PET-OMAD-S (machine-learned potential) run on monoclinic ZrO2 (P21/c), at 6 GPa (remark: without LO-TO splitting) finished: highest Γ-point phonon frequency = 730 cm^-1; vs experiment: ZrO2 (monoclinic, P21/c) at ambient pressure: highest zone-centre phonon = 753 cm⁻¹ (powder, Raman spectroscopy)
PBEsol run on rock-salt SrO (Fm-3m), +2.25% biaxial strain in the (001) plane finished: lowest optical phonon frequency at Γ (imaginary shown as negative) = 153.4 cm^-1
GW (G0W0@PBE) run on rock-salt NaBr (Fm-3m) finished: theoretical direct gap E_g,dir = 6.584 eV; vs experiment: band gap = 7.5 eV (NaCl structure)
PBEsol run on CrB-type NbB finished: bulk resistivity at room temperature = 9.0 uOhm cm; vs experiment: resistivity = 65 μΩ cm (approximate)
LDA run on B₂NP (No. 156) finished: atomic volume = 8.5 Å³ per atom
PET-OMAD-S (machine-learned potential) run on geversite (PtSb₂) (remark: without LO-TO splitting) finished: highest Γ-point phonon frequency = 189 cm^-1; vs experiment: highest zone-centre phonon = 202 cm⁻¹ (single crystal, 295 K, far-infrared reflectivity)
r2SCAN run on LaIn₃ (No. 221) finished: electron mean free path at 300 K = 7.721 nm
PET-OMAD-S+D3(BJ) (machine-learned potential) run on zinc blende AlAs (No. 216) finished: orientation-averaged phonon thermal conductivity at 300 K = 66.56 W m-1 K-1, κ_l,avg (300 K, no isotope scattering) = 66.56 W m-1 K-1; vs experiment: thermal conductivity = 84 W/(m K) (sphalerite, 300 K)